DFT results

vdW-DF-cx predicts that caesium hexafluorohafnate (Cs2HfF6) in P-3m1, No. 164 has a calculated band gap Eg of 7.57 eV. OFR2 predicts that Bi4GeTe7 in P-3m1, No. 164 has a calculated band gap Eg of 0.67 eV. Experimentally, it has a band gap of 0.21 eV (powder, temperature dependence of resistivity in the intrinsic region). G0W0@r2SCAN, plus r2SCAN's shift by spin-orbit coupling predicts that thio-LISICON Li4GeS4 (on the r2SCAN structure) has a calculated band gap Eg of 4.55 eV. Experiment gives it a band gap of 4.13 eV (orthorhombic). r2SCAN predicts that BaSrTi2O6 in Fm-3m has a calculated band gap Eg of 2.18 eV. Experimentally, Ba0.5Sr0.5TiO3 (alloy, Pm-3m) has an optical gap of 3.96 eV (film). BLYP gives cobalt monoboride (CoB) in Pnma, No. 62 a calculated band gap Eg of 0.00 eV. Experiment gives CoB (Pnma) a band gap of 0 eV (a metal, no gap). DD-r2SCANH with spin-orbit coupling predicts that BiAgP2Se6 in R-3, No. 148 (on the r2SCAN+rVV10 structure) has a calculated band gap Eg of 1.75 eV. When it is measured, the band gap is 1.4 eV (powder, 295 K, diffuse reflectance). CAM-B3LYP predicts that RbPb2Br5 in I4/mcm (on the r2SCAN+rVV10 structure) has a calculated band gap Eg of 6.45 eV. In experiments on it, the optical gap is 3.47 eV (polarized optical absorption edge). LC-ωPBE gives calcium metavanadate (CaV2O6) in C2/m, No. 12 (on the r2SCAN structure) a calculated band gap Eg of 10.15 eV. PBE0 predicts that B1 barium monoselenide has a calculated band gap Eg of 3.50 eV. In the lab, it shows a band gap of 3.42 eV (NaCl structure, 2 K, indirect, X-Gamma). G0W0@r2SCAN gives chalcopyrite AgFeSe2 in I-42d (on the r2SCAN structure) a calculated band gap Eg of 1.28 eV. Experiment gives it a band gap of 0.23 eV (chalcopyrite). B3LYP predicts that cotunnite-type tin dichloride (on the r2SCAN+rVV10 structure) (remark: it relaxed far from the starting structure) has a calculated band gap Eg of 4.40 eV. When it is measured, the band gap is 3.9 eV (300 K, diffuse reflectance). PBE+D3 gives dilead trioxide (Pb2O3) in P21/c, No. 14 a calculated band gap Eg of 1.11 eV. r2SCANh gives Nb2Cs3AsSe11 in Cc, No. 9 (on the r2SCAN+rVV10 structure) a calculated band gap Eg of 1.94 eV. r2SCAN0 predicts that bromellite (beryllium monoxide) has a calculated band gap Eg of 11.09 eV. When it is measured, the band gap is 10.6 eV. QSGW gives CsCdAuS2 in Cmme (on the r2SCAN+rVV10 structure) a calculated band gap Eg of 4.23 eV. Measurements on CsCdAuS2 (phase not stated) find a band gap of 3.0 eV. PBE0 predicts that aluminium arsenide (AlAs) (on the r2SCAN structure) has a calculated band gap Eg of 2.75 eV. In the lab, it shows a band gap of 2.1 eV (zinc blende, photoresponse of surface barrier contact). G0W0@r2SCAN predicts that PdAg2O2 in Immm, No. 71 (on the r2SCAN structure) has a calculated band gap Eg of 0.96 eV. HSE06+D3 gives GaNb4S8 in F-43m a calculated band gap Eg of 0.00 eV. Experiment gives GaNb4S8 (F-43m) a band gap of 0.13 eV (cubic lacunar spinel, single crystal, 300 K, infrared reflectivity). PBE0 gives ilmenite (iron titanium trioxide) a calculated band gap Eg of 3.14 eV. r2SCANh predicts that ordoñezite (zinc antimonate) has a calculated band gap Eg of 2.71 eV. When it is measured, the band gap is 3.35 eV (powder, UV-vis diffuse reflectance). CAM-B3LYP predicts that CsSmGeSe4 in P212121 (on the r2SCAN+rVV10 structure) (remark: 4f levels left out) has a calculated band gap Eg of 5.23 eV. As measured, it has a band gap of 2.2 eV. HSE06+D3 predicts that tetragonal barium molybdate(VI) has a calculated band gap Eg of 5.74 eV. In the lab, BaMoO4 (I41/a) shows an optical gap of 4.47 eV (scheelite, powder, ball-milled 30 min at 850 rpm, crystallite size 27 nm, UV-Vis absorption). HSEsol predicts that orthorhombic ZnGeN2 in Pna21 has a calculated band gap Eg of 3.38 eV. When it is measured, the band gap is 3.4 eV (photoluminescence). LC-ωPBE predicts that K2EuGeSe5 in P21/c (on the r2SCAN+rVV10 structure) has a calculated band gap Eg of 6.61 eV. When it is measured, the band gap is 1.84 eV (monoclinic).